First-principles data

Ag$_{3}$Ga (space group Pm-3m), -1.6% (111) biaxial strain by DFT-LDA → calculated band gap 0.0 eV
rock salt calcium polonide by r2SCAN meta-GGA → static ε$_{r}$ 13
Tl$_{2}$SrPb$_{2}$Se$_{4}$ (space group C2/m) by SevenNet-l3i5 (machine-learned potential) (remark: doubtful: it relaxed to a cell whose proportions differ from the given one's by over 8%) → heat of formation -0.7 eV/atom
NbTi5C6 (space group P-3m1), +1.5% uniaxial strain along [0001] by AM05 → electronic DOS in a window of about ±0.4 eV centered on the Fermi energy 0.231 states/eV per atom
orthorhombic yttrium indium oxide, +3% (001) biaxial strain by HSE06 hybrid DFT → min. optical phonon freq. at Γ (imag. as negative) 83.52 cm-1
AgGaTeS (space group I2$_{1}$2$_{1}$2$_{1}$) by r2SCAN meta-GGA → volume 26 Å3/atom
TiZnIn$_{2}$ (space group P4/mmm) by DFT (PBEsol) → heat of formation -0.2 eV/atom
CeCuAl$_{3}$ (space group Fmm2) by PBEsol+SOC → calculated band gap 0.0 eV [lab value: CeCuAl3 (tetragonal BaNiSn3 type, I4mm): band gap 0 eV (metallic, no gap)]
Y$_{2}$AsN (space group P4/mmm), P = 10 GPa by vdW-DF3-opt2 → min. optical phonon freq. at Γ (imag. as negative) -130.4 cm-1
AlB2-type hafnium diboride, +3% uniaxial strain parallel to [11-20] by rev-vdW-DF2 → electronic DOS in a window of about ±0.2 eV centered on the Fermi energy 0.100 states/eV per atom, E$_{strained}$ − E$_{unstrained}$ 14.92 meV atom⁻¹, axial stress under uniaxial loading (tensile positive) 15.62 GPa
TeSe2 (space group C2/m) by optB88-vdW (remark: without LO-TO splitting) → highest phonon wavenumber at q = 0 (without LO–TO splitting) 179 cm-1
BaS (barium sulphide) (space group P6$_{3}$/mmc) by r2SCAN meta-GGA → stiffness matrix element C33 101.6 GPa, stiffness matrix element C44 24.37 GPa, ν (Hill average) 0.276, speed of sound (longitudinal, polycrystalline) 4.128 km s⁻¹, transverse elastic wave velocity in the polycrystal 2.296 km s⁻¹, Debye temperature derived from elastic moduli 238.3 K
Ba$_{2}$Ni$_{3}$ (space group P-3m1) by DFT (PBEsol) (remark: doubtful) → electronic DOS in a window of about ±0.2 eV centered on the Fermi energy 1.014 states/eV per atom
SrYAu2Ga2 (space group P-3m1) by HSE06 hybrid DFT → volume 23 Å3/atom
Mg$_{2}$Zn$_{2}$S$_{3}$Te (space group Amm2) by r²SCAN+D3(BJ) (remark: without LO-TO splitting) → highest phonon wavenumber at q = 0 (without LO–TO splitting) 396 cm-1
Ca2La2Ir (space group P4/mmm) by r2SCAN meta-GGA → lattice parameter along the a axis 5.611 angstrom, unit-cell edge length c 5.884 angstrom, crystal density 4.932 g/cc, average nearest-neighbour interatomic distance 3.065 angstrom, mean interatomic distance between iridium and its 6 nearest neighbouring atoms 2.851 angstrom
WCr$_{2}$ (space group Fd-3m) by r2SCAN meta-GGA → volume 13 Å3/atom
CsAcSeTe (space group R3m) by DFT (PBEsol) (remark: without LO-TO splitting) → highest phonon wavenumber at q = 0 (without LO–TO splitting) 129 cm-1
PdPt$_{3}$Te$_{4}$ (space group C2/m) by HSE03 → electronic DOS in a window of about ±0.2 eV centered on the Fermi energy 0.437 states/eV per atom
SrAlPd2Ga (space group I-4m2) by DFT (PBEsol) → electronic DOS in a window of about ±0.2 eV centered on the Fermi energy 0.499 states/eV per atom, direction-averaged Drude plasma frequency 5.958 eV, in-plane Drude plasma frequency 6.708 eV, product of resistivity and electron mean free path, averaged over directions 10.66 10⁻¹⁶ Ω m², in-plane ρλ product 8.385 10⁻¹⁶ Ω m²
Hf$_{2}$AlSi$_{2}$ (space group Immm), -0.8% (010) biaxial strain by DFT-LDA → calculated band gap 0.0 eV
Ba$_{2}$PSbO$_{6}$ (space group Fm-3m) by r2SCAN meta-GGA → min. optical phonon freq. at Γ (imag. as negative) -161.3 cm-1
VPt$_{2}$ (space group Cmcm) by PBEsol+DMFT → largest long-lived d-shell local moment in the paramagnetic state 0.408 μB, largest instantaneous d-electron local moment 1.917 μB, quasi-particle mass in units of the bare band mass 1.296
HfSn$_{2}$Se$_{6}$ (space group R-3), P = 2 GPa by r²SCAN+D3(BJ) → min. optical phonon freq. at Γ (imag. as negative) 32.62 cm-1